With PBE0, we obtain for α-molybdenum trioxide (#62) (remark: it relaxed far from the starting structure) a calculated least direct gap of 5.24 eV. Experimentally, MoO3 (orthorhombic alpha-MoO3, Pnma) has a smallest direct gap of 3.2 eV (nanostructure, diffuse reflectance spectroscopy). With r2SCAN, we obtain for zinc-blende manganese sulfide a cohesive energy of 4.21 eV per atom. Measurements on MnS (Fm-3m) find a cohesive energy of 773.7 kJ/mol (enthalpy of atomisation at 298 K). Calculations on double perovskite TaAlCa₂O₆ with r2SCAN0 yield a calculated least direct gap of 7.14 eV. Calculations on EuK₂GeSe₅ (#14) with vdW-DF-cx yield a lattice constant a of 11.784 Å, a lattice constant b of 9.850 Å, a lattice constant c of 8.735 Å and a cell angle β of 90.00 degrees. Calculations on GaInO₃ II (on the r2SCAN structure) with r2SCAN's gap plus its shift to 300 K, by r2SCAN's harmonic phonons, and in part a learned potential's expansion of a structure that it relaxed and DFT didn't yield a calculated band gap of 1.66 eV. Experimentally, GaInO3 (β-Ga2O3 type, C2/m) has a band gap of 3.3 eV (approximate). Calculations on Ni2In-type GaPtMn with PBE yield a spin moment of Mn of 3.61 μB. Calculations on WOCl4 (I4) with PBE0 yield a lattice constant a of 9.606 Å and a lattice constant c of 3.995 Å. As measured, it has a = 8.48, c = 3.995 Å (crystal structure determination). Calculations on Ba3P3O10Cl (Pca21) with MS2 yield a calculated least direct gap of 5.85 eV.